Simulation summary

At the r2SCAN+D3(BJ)-ATM level, Ba3Zr2Te7 (I4/mmm) shows a V/N of 37.3 Å³/atom.

At the DFT-LDA level, In2GaAlO6 (P-6m2) (+2% biaxial strain in the (11-20) plane, other dimensions held) (remark: doubtful) shows a directionally averaged hole effective mass (harmonic mean) of 1.862 mₑ.

According to DFT-LDA, Mg3Zn2Cd3Te8 (Pm) has a heat of formation of -0.54 eV per atom.

At the PW91 level, PdPt3SiGe3 (Pm) shows a calculated band-gap energy of 0.00 eV.

At the GGA-PBEsol level, AgLaO2 (R-3m) shows a me* of 0.38 mₑ.

In experiments on unstrained Ba2SmCu3O7 (Pmmm), the volume is 13.57 Å³/atom (diffraction). At the MACE-MPA-0 (machine-learned potential) level, orthorhombic Sm123 (biaxially strained by +2.4% in the (001) plane) shows a V/N of 14.4 Å³/atom.

At the GGA-PBE level, Pb2ZrSnO6 (Pmm2) shows a me* of 0.45 mₑ.

According to PET-OMat-S (machine-learned potential), Pb2FeNbO6 (P4/mmm) (+0.8% uniaxial strain along [001]) has a strain energy of 0.464 meV atom⁻¹ and an applied uniaxial stress (σ > 0 for tension) of 1.419 GPa.